{"compound": "GaAl2InP3Sb", "space_group": "P1, no. 1", "method": "vdW-DF-cx", "hole mass (harmonic mean over directions) [m_e]": 0.229}
{"compound": "Cu2Ru", "space_group": "Fm-3m, no. 225", "method": "PBEsol", "net magnetic moment [μB per atom]": 0.60}
{"compound": "GaP", "space_group": "R-3m", "system": "at 8 GPa", "method": "PBEsol", "mean electron effective mass [electron masses]": 0.26, "measured": "GaP (F-43m) at ambient pressure: electron mass = 0.35 m_e (298 K)"}
{"compound": "Sn3KP3", "space_group": "Pnma, no. 62", "method": "HSE06@PBE", "calculated band gap [eV]": 1.58}
{"compound": "Nd4PbSrO8", "space_group": "Amm2, no. 38", "method": "MACE-MPA-0 (machine-learned potential)", "remark": "without LO-TO splitting", "highest zone-center phonon frequency [cm⁻¹]": 518}
{"compound": "PbMgSSe", "space_group": "P3m1", "method": "PBE+D3(BJ)", "volume [Å³ per atom]": 27.1}
{"compound": "H2CdO2", "system": "nanosheet, +1% biaxial strain in its plane", "method": "PET-OMat-S (machine-learned potential)", "energy relative to the unstrained cell [meV/atom]": 0.830, "mean in-plane stress, positive in tension [N/m]": 0.584}
{"compound": "BTO", "space_group": "I4/m, no. 87", "system": "+1% biaxial strain in the (001) plane", "method": "PBE", "volume [Å³ per atom]": 15.9, "measured": "unstrained BaTiO3 (R3m): volume = 12.84 Å³/atom (diffraction)"}
{"compound": "TiSn3O8", "space_group": "P2", "method": "PBE", "remark": "doubtful", "hole mass (harmonic mean over directions) [m_e]": 3.891}
{"compound": "S", "space_group": "P3121", "method": "PBE", "remark": "doubtful: it relaxed to a cell whose proportions differ from the given one's by over 8%; without LO-TO splitting", "highest zone-center phonon frequency [cm⁻¹]": 486, "measured": "S (orthorhombic (rhombic), Fddd): highest zone-centre phonon = 473 cm⁻¹ (polycrystal, 300 K, Raman-active Ag internal mode, Raman scattering)"}
{"compound": "HgLi6O4", "space_group": "P42/nmc, no. 137", "method": "PBE", "formation energy [eV per atom]": -1.56}
{"compound": "Ga4P2AsSb", "space_group": "R3m", "method": "MACE-MPA-0+D3(BJ) (machine-learned potential)", "remark": "without LO-TO splitting", "highest zone-center phonon frequency [cm⁻¹]": 365}
{"compound": "calcium metaniobate", "space_group": "P42/mnm, no. 136", "system": "-3.6% biaxial strain in the (001) plane", "method": "PBEsol", "hole mass (harmonic mean over directions) [m_e]": 2.192, "energy relative to the unstrained cell [meV/atom]": 33.80, "mean in-plane stress, positive in tension [GPa]": -12.03}
{"compound": "ZrNbSr2O6", "space_group": "P4/mmm, no. 123", "method": "PBE", "density of states within about 0.2 eV of the Fermi level [states/eV per atom]": 0.230}
{"compound": "Rb2Se3", "space_group": "Cmc21, no. 36", "system": "-1.5% uniaxial strain along [010]", "method": "RPBE", "hole mass (harmonic mean over directions) [m_e]": 1.454}
{"compound": "wurtzite HgTe", "space_group": "P63mc", "method": "r2SCAN+D3(BJ)", "volume [Å³ per atom]": 35.0, "measured": "HgTe (F-43m): volume = 33.70 Å³/atom (diffraction)"}
{"compound": "rock-salt magnesium sulphide", "space_group": "Fm-3m, no. 225", "method": "PBEsol", "density [g/cm³]": 2.697, "mean distance to the nearest neighbour [Å]": 2.589, "lattice constant a [Å]": 5.178, "mean distance from the S site to its 6 nearest neighbours [Å]": 2.589, "measured": "density = 2.7 g/cm³, a = 5.2 Å (cubic, 298 K)"}
{"compound": "orthorhombic SnWO4", "method": "r2SCAN+rVV10", "hole mass (harmonic mean over directions) [m_e]": 1.807}
{"compound": "In2Ga2PSb3", "space_group": "R3m", "system": "on the lattice of In2Ga2AsSb3", "method": "PBEsol", "density of states within about 0.2 eV of the Fermi level [states/eV per atom]": 0.094}
{"compound": "γ-CuBr", "space_group": "F-43m", "method": "PBE", "volume [Å³ per atom]": 23.5, "measured": "volume = 23.03 Å³/atom (diffraction)"}
{"compound": "KLiAu2S2", "space_group": "Amm2", "method": "PBE+D3(BJ)", "remark": "without LO-TO splitting", "highest zone-center phonon frequency [cm⁻¹]": 334}
{"compound": "VBiS4", "space_group": "P-6m2, no. 187", "system": "+1.6% uniaxial strain along [11-20]", "method": "PBE+D3(BJ)", "net magnetic moment [μB per atom]": 0.14}
{"compound": "Mo2WSi6", "space_group": "C222, no. 21", "system": "+2% biaxial strain in the (010) plane", "method": "r²SCAN", "volume [Å³ per atom]": 13.7}
{"compound": "Ga8SeS7", "space_group": "P3m1", "method": "RPBE+D3", "mean electron effective mass [electron masses]": 0.61}
{"compound": "Pt2NCl", "space_group": "P42, no. 77", "method": "PBE", "density [g/cm³]": 8.691, "mean distance to the nearest neighbour [Å]": 2.012, "lattice constant a [Å]": 7.511, "lattice constant c [Å]": 5.956, "mean distance from the Pt site to its first shell of neighbours [Å]": 1.916}
{"compound": "BaCrSb2", "space_group": "I4/mmm", "method": "PBE", "remark": "doubtful: it includes the strain energy of another functional's geometry", "formation energy [eV per atom]": -0.40}
{"compound": "rubidium iodide", "space_group": "P63/mmc, no. 194", "system": "at 1 GPa", "method": "PBE+D3", "calculated smallest direct gap [eV]": 3.805, "measured": "RbI (rocksalt, Fm-3m) at ambient pressure: band gap = 6.0 eV (80 K, direct, Γ15(3/2)-Γ1 interband threshold, optical absorption)"}
{"compound": "CsKGe2Br6", "space_group": "Pm", "system": "on the lattice of CsRbGe2Br6", "method": "r²SCAN", "mean electron effective mass [electron masses]": 0.62}
{"compound": "ZrTiSi4", "space_group": "F222", "system": "-0.8% uniaxial strain along [010]", "method": "PBE", "calculated band gap [eV]": 0.00}
{"compound": "Mn2PtNi", "space_group": "Pmmm", "method": "PET-OMat-S (machine-learned potential)", "remark": "without LO-TO splitting", "highest zone-center phonon frequency [cm⁻¹]": 267}
{"compound": "Mn2CoNiGe2", "space_group": "P-6m2", "system": "-1.5% biaxial strain in the (0001) plane", "method": "PBEsol", "net magnetic moment [μB per atom]": 0.87}
{"compound": "yttrium orthoaluminate", "space_group": "R32, no. 155", "system": "-3% uniaxial strain along [0001], other dimensions held", "method": "SCAN", "remark": "doubtful", "hole mass (harmonic mean over directions) [m_e]": 1.711}